Computed values

When C11H8BrN3O (space group P-1, no. 2) (at 4 GPa) is calculated with RS-DDH, the calculated band gap is 3.80 eV.

When Zr2TiNi2Si3 (space group Cmc2_1, no. 36) is calculated with HSE06 hybrid DFT, the calculated band gap is 0.00 eV.

When Y3Tl (space group Pm-3m, no. 221) (-0.75% biaxial strain in the (111) plane) is calculated with OFR2, the calculated band gap is 0.00 eV.

We ran HSE06+D3(BJ) on CAl4Br6O (space group R3m) and found that its calculated band gap is 2.86 eV.

When Ga2Al2NAs3 (space group P-4m2) is calculated with DFT (PBEsol), the calculated band gap is 0.36 eV.

When PuO (space group R-3m, no. 166) (+1.6% uniaxial strain along [1-100]) is calculated with DFT (PBEsol) (remark: doubtful), the calculated band gap is 0.00 eV.

When Au3Cu2 (space group P-3m1, no. 164) (+2.4% uniaxial strain along [11-20]) is calculated with HSE06 hybrid DFT, the calculated band gap is 0.00 eV.

When CCl3F3Si (space group C2/m, no. 12) (at 6 GPa) is calculated with optB88-vdW, the calculated band gap is 5.38 eV.

When Ta4Rh (space group I4/m) is calculated with DFT (PBEsol), the calculated band gap is 0.00 eV.

We ran SOGGA on FeIr2Zn (space group P4/mmm, no. 123) (remark: not the ground state) and found that its calculated band gap is 0.00 eV.

We ran HSE06 hybrid DFT on HgScAu (space group P6_3/mmc, no. 194) and found that its calculated band gap is 0.00 eV.

We ran PBEsol+DMFT on Cs2RuCl5Br (space group I4mm, no. 107) (-0.75% uniaxial strain along [100]) and found that its calculated band gap is 0.34 eV.

As measured, ZrO2 (P21/c) has a band gap of 5.5 eV. When monoclinic ZrO2 (space group P21/c) is calculated with evGW@r2SCAN, the calculated band gap is 5.87 eV.

We ran r2SCAN meta-GGA on MnCo3Al2 (space group P-3m1) (+1.5% uniaxial strain along [0001]) and found that its calculated band gap is 0.00 eV.

When HfAl3C2N2 (space group C2/m) is calculated with HISS, the calculated band gap is 0.00 eV.

We ran GLLB-SC on C10H12N2O8S2 (space group P-1, no. 2) (-1% biaxial strain in the (001) plane) (remark: doubtful: the k-points may have missed a band edge, or a crossing of bands) and found that its calculated band gap is 6.07 eV.

We ran LAK on Ca4Sn2S3O5 (space group Pm, no. 6) (+1% biaxial strain in the (001) plane) and found that its calculated band gap is 1.49 eV.

When Rb4NaLiB2P4 (space group Cm, no. 8) (on the lattice of K4NaLiB2P4) is calculated with DD-RSH-CAM, the calculated band gap is 3.06 eV.

When SO2 (space group Aea2, no. 41) is calculated with HSE06+D3, the calculated band gap is 4.54 eV.

When LaKSeTe (space group R3m) is calculated with HSE06 hybrid DFT, the calculated band gap is 2.42 eV.

As measured, ZnS0.5Te0.5 (alloy) has a band gap of 2.36 eV. We ran evGW0@r2SCAN on Zn2STe (space group I-42d) and found that its calculated band gap is 2.89 eV.

We ran HISS on Ag5Au2 (space group I4/mmm, no. 139) (+2% biaxial strain in the (100) plane, other dimensions held) and found that its calculated band gap is 0.00 eV.

When AsSI (space group P-1, no. 2) is calculated with HSE06+D3(BJ), the calculated band gap is 1.95 eV.

As measured, AgAlSe2 (I-42d) has a band gap of 2.55 eV (chalcopyrite). When chalcopyrite AgAlSe2 (space group I-42d, no. 122) is calculated with HSE06 hybrid DFT, the calculated band gap is 2.35 eV.